Simulation summary

α-MgH2 (P42/mnm), at 3 GPa by r²SCAN → a 4.381 Å, c 2.958 Å, density ρ 1.540 g/cm^3, mean NN distance 1.887 Å, distance from magnesium to the closest atom in its first coordination shell 1.887 Å, longest Mg bond length in the first coordination shell 1.912 Å; vs expt.: MgH2 (P42/mnm) at ambient pressure: density 1.44 g/cm³; MgH2 (β, rutile type, P42/mnm) at ambient pressure: a = 4.52, c = 3.025 Å
tetragonal BaCo2C2 (No. 139) by RPA@r2SCAN → enthalpy of formation 0.04 eV atom⁻¹
Lu2H2ClI3 (P3m1) by rVV10 (remark: without LO-TO splitting) → ω_max(Γ) 985 cm^-1
hexagonal LaLuO3 (No. 187) by r²SCAN → volume 20.0 Å³ per atom
LaAu2Pb2 (I4/mmm) by HSE → electronic density of states near the Fermi level (within about 0.2 eV) 0.242 states/eV per atom
tetragonal Ca4SnTe5 (No. 139) by r²SCAN → lowest Γ-point phonon frequency excluding acoustic modes (imaginary reported as negative) -31.27 cm^-1
Cd4ZnS5 (I-4m2) by HSE → calculated band gap 2.28 eV
AlB4N5 (I-4), at 8 GPa by r²SCAN → a 5.899 Å, c 3.765 Å, density ρ 3.555 g/cm^3, mean NN distance 1.586 Å, distance from nitrogen to the closest atom in its first coordination shell 1.556 Å, longest N bond length in the first coordination shell 1.608 Å
tetragonal MgY2ScO (No. 123) by r²SCAN (remark: without LO-TO splitting) → ω_max(Γ) 379 cm^-1
MgZnO2 (Cmmm), -1.5% biaxial strain in the (001) plane by GGA-PBEsol → calculated lowest direct band-gap energy E_dir 1.921 eV; vs expt.: MgZnO2 (alloy, P63mc): band gap 4.5 eV (film)
tetragonal Ba2HfS2Te2 (No. 139) by DFT-LDA → calculated band gap 0.15 eV
tetragonal ordered Mg0.2Zn0.8Te (No. 119) by MS-PBEl → volume 30.0 Å³ per atom
La2Co3Ni (R-3m) by GGA-PBEsol → elastic constant C13 90.53 GPa, elastic constant C33 112.2 GPa, elastic constant C44 27.55 GPa, ω_max(Γ) of the simulation cell 232.2 cm^-1, maximum atom-resolved spin moment 0.612 μB, Voigt-Reuss-Hill Poisson ratio ν_VRH 0.407
tetragonal ZrRuZn2 (No. 123) by PET-OMat-S (machine-learned potential) → enthalpy of formation -0.25 eV atom⁻¹
RbScGeBr5Cl (P1) by r²SCAN (remark: doubtful) → harmonic average of the effective mass of holes over crystal directions 6.335 m0
rhombohedral HgIn4Sb4S (No. 160), +2% [1-100] uniaxial strain by CHGNet 0.3.0 (machine-learned potential) (remark: without LO-TO splitting) → ω_max(Γ) 209 cm^-1
rhombohedral CsRbS (No. 166) by vdW-DF → calculated band gap 1.83 eV
TiPtS2Se2 (P3m1) by rVV10 → volume 21.2 Å³ per atom
hexagonal TiRh2 (No. 194) by GGA-PBEsol → volume 14.0 Å³ per atom
Ti3TaO (Pm-3m) by vdW-DF-cx → enthalpy of formation -1.19 eV atom⁻¹
monoclinic ordered Cs0.25Rb0.25K0.5CdAs (No. 12), +2.4% uniaxial deformation along [001], cell otherwise fixed by GGA-PBEsol (remark: without LO-TO splitting) → ω_max(Γ) 189 cm^-1
tetragonal LaGe2NbO8 (No. 82) by GGA-PBEsol → elastic constant C13 130.2 GPa, elastic constant C33 230.1 GPa, elastic constant C44 37.66 GPa, Voigt-Reuss-Hill Poisson ratio ν_VRH 0.359, longitudinal wave speed c_L in a polycrystal 6.514 km/s, transverse wave speed c_T in a polycrystalline solid 3.058 km/s
orthorhombic MoRh2Pt (No. 65) by PBEsol+DMFT → calculated band gap 0.00 eV
tetragonal CaMgGa3 (No. 119) by HSE12 → compression modulus 54 GPa
monoclinic CoNi3Ag2 (No. 10), at the lattice parameters of CoNi3Cu2 by PBEsol+DMFT → max. long-lived d moment (PM state) 1.046 μB, largest instantaneous d-electron local moment 1.634 μB, quasiparticle mass enhancement 1/Z 2.463
hexagonal Zr2N2Te (No. 194), at p = 10 GPa by HSE → volume 15.5 Å³ per atom
tetragonal NaZn2GaO4 (No. 121), +2% (110) biaxial strain, out-of-plane dimension fixed by GGA-PBEsol (remark: without LO-TO splitting) → ω_max(Γ) 607 cm^-1
tetragonal AlZr3Ti2 (No. 123) by r²SCAN → ρλ product along [001] 16.54 10⁻¹⁶ Ω m²
tetragonal VNi2Ga (No. 123) by PBEsol+DMFT → max. long-lived d moment (PM state) 0.434 μB, largest instantaneous d-electron local moment 1.962 μB, quasiparticle mass enhancement 1/Z 1.420
Fe5S4 (I4/m) by PBEsol+DMFT → max. long-lived d moment (PM state) 2.352 μB, largest instantaneous d-electron local moment 2.695 μB
rhombohedral FeNi2Ag (No. 166) by EAM (force field) → elastic constant C44 30.78 GPa, Voigt-Reuss-Hill Poisson ratio ν_VRH 0.372, longitudinal wave speed c_L in a polycrystal 4.376 km/s, transverse wave speed c_T in a polycrystalline solid 1.974 km/s, Debye temperature Θ_D from the average sound velocity 282.0 K
β-As2Te3 (No. 166) by rVV10 → lowest Γ-point phonon frequency excluding acoustic modes (imaginary reported as negative) -45.15 cm^-1